DFT results

Calculations on Fe6CoPt5 in Immm with r2SCAN meta-GGA yield a cobalt site moment of 1.93 Bohr magnetons.
With r2SCAN meta-GGA, we obtain for CeY2NpO8 in Pmmm a neptunium site moment of 1.09 Bohr magnetons.
With r2SCAN meta-GGA, we obtain for Ca2Ni4IrSb3 (calcium nickel iridium antimonide) in No. 115 an iridium site moment of 0.42 Bohr magnetons.
With r2SCAN+rVV10, we obtain for Ca4PuTe5 (calcium plutonium telluride) in No. 139 a plutonium site moment of 5.40 Bohr magnetons.
Calculations on Pu2H3Se in No. 194 with r2SCAN meta-GGA yield a plutonium site moment of 4.54 Bohr magnetons and a selenium site moment of -0.07 Bohr magnetons.
Calculations on V4Mn5Ru in P4/mmm with r2SCAN meta-GGA yield a ruthenium site moment of -0.23 Bohr magnetons.
Calculations on ordered MnCoGe0.5Si0.5 in No. 26 with r2SCAN meta-GGA yield a germanium site moment of -0.09 Bohr magnetons and a silicon site moment of -0.11 Bohr magnetons.
With r2SCAN+rVV10, we obtain for Ag2TiV2Te6 (silver titanium vanadium telluride) in No. 12 a titanium site moment of 0.19 Bohr magnetons and a vanadium site moment of 2.10 Bohr magnetons.
Calculations on the Cr-Pd-Sn compound CrPd14Sn in No. 123 with r2SCAN meta-GGA yield a chromium site moment of 3.36 Bohr magnetons.
Calculations on Na3Co2SbO6 in C2/m with r2SCAN+U yield a cobalt site moment of 2.62 Bohr magnetons. As measured, it has an ordered moment of 1.79 μB (for Co, 1.5 K, neutron powder diffraction).
Calculations on BaFeSn2F8 in P-1 with r2SCAN+U yield an iron site moment of 3.42 Bohr magnetons.
Calculations on the Fe-Pt-Cu compound Fe3Pt4Cu2 in No. 12 with r2SCAN meta-GGA yield a copper site moment of 0.05 Bohr magnetons.
With r2SCAN+rVV10, we obtain for Ag2MnAlTe4 (silver manganese aluminum telluride) in No. 82 a manganese site moment of 4.18 Bohr magnetons and a tellurium site moment of -0.07 Bohr magnetons.
Calculations on Ni3Pd3Pt2 in Immm with r2SCAN meta-GGA yield a platinum site moment of 0.31 Bohr magnetons.
Calculations on Fe14CoZn in Cmmm with r2SCAN meta-GGA yield a cobalt site moment of 1.93 Bohr magnetons and a zinc site moment of -0.09 Bohr magnetons.
With r2SCAN meta-GGA, we obtain for RaMnAm2S5 (radium manganese americium sulfide) in No. 140 a manganese site moment of 3.85 Bohr magnetons and an americium site moment of 6.02 Bohr magnetons.